DFT results

With GGA-PBEsol, we obtain for the Vac_Ag^{×} defect in chalcopyrite AgGaS2 (I-42d) (32-atom cell) a mean outward NN displacement Δr around the defect of -0.153 angstrom and a maximum host-atom displacement Δr_max of 0.168 angstrom.
With LDA, we obtain for a neutral Ga vacancy in GaAl3O6 (R3) (40-atom cell) a calculated widest band gap in the vicinity of the Fermi level of 4.556 eV and a calculated HOMO-LUMO gap of 0.000 eV. When GaAl3O6 (alloy, R-3c) is measured, the band gap is 7.88 eV (film, XPS energy-loss onset).
Calculations on the Sb_i^{×} defect in orthorhombic Al5P2As2Sb (Imm2) (30-atom cell) with GGA-PBEsol yield a calculated HOMO-LUMO gap of 0.000 eV.
With LDA, we obtain for the S_Cl defect (next to 2 K and 4 Rb) in tetragonal K2RbCl3 (I4/mmm) (1 in 15) a total spin moment ms of the cell of 1 Bohr magnetons and a highest spin moment of any atom of 0.439 Bohr magnetons.
With HSE06@PBE, we obtain for the (001) surface of α-PbO2-type SnO2 (Pbcn) (7.9 Å film) an electron affinity χ of 6.4 eV. In experiments on SnO2 (P42/mnm), the electron affinity is 4.8 eV.
Calculations on the (11-20) facet of trigonal TiSiC2 (P3m1) (9.7 Å film) with GGA-PBE (remark: doubtful: it includes the strain energy of another functional's geometry) yield a surface energy per unit area of 1.9 J/m2.
Calculations on the (0001) facet of 4H-Ge (6.6 Å film, hydrogen-capped) with HSEsol yield a calculated VBM–CBM gap of 1.4 eV.
Calculations on the (11-20) facet of trigonal InAlNSb (P3m1) (5.8 Å film) with SevenNet-l3i5 (machine-learned potential) yield a surface energy per unit area of 0.3 J/m2.
With PBE+D3(BJ), we obtain for the (1 0 0) facet of orthorhombic Ag2CuSb (Pmn21) (9.2 Å film) a DOS within ~0.2 eV of EF of 0.186 states/eV per atom.
With GGA-PBE, we obtain for the Vac_Nb^{×} defect in monoclinic TaNbO5 (C2/m) (28-atom cell) (remark: doubtful: the result may have an error that comes from the set-up or the analysis) a mean outward NN displacement Δr around the defect of -0.529 angstrom.
Calculations on an ultrathin sheet of SiP with PBE0@PBE yield an electron affinity χ of 3.2 eV.
Calculations on the Vac_Nb^{×} defect in hexagonal ZrNbN2 (P-6m2) (36-atom cell) with r²SCAN yield a DOS within ~0.4 eV of EF of 0.364 states/eV per atom.
Calculations on the (0 0 1) facet of cubic Na3PS4 (6.9 Å film) with GGA-PBEsol yield a VBM depth below vacuum of 6.0 eV.
With r2SCAN0, we obtain for the In_Al^{×} defect (site 1 of 2) in rhombohedral Al2InGaO6 (R3) (40-atom cell) a calculated widest band gap in the vicinity of the Fermi level of 6.035 eV and a calculated HOMO-LUMO gap of 6.035 eV.
Calculations on an ultrathin sheet of rhombohedral ordered In0.5Ga0.5S (R3m) (3 layers) with PBE+D3(BJ) (remark: doubtful) yield a VBM depth below vacuum of 6.3 eV.
With LDA, we obtain for CdHfCl6 (R3) (remark: doubtful) a hole conductivity effective mass (directional harmonic mean) of 1.955 m_e.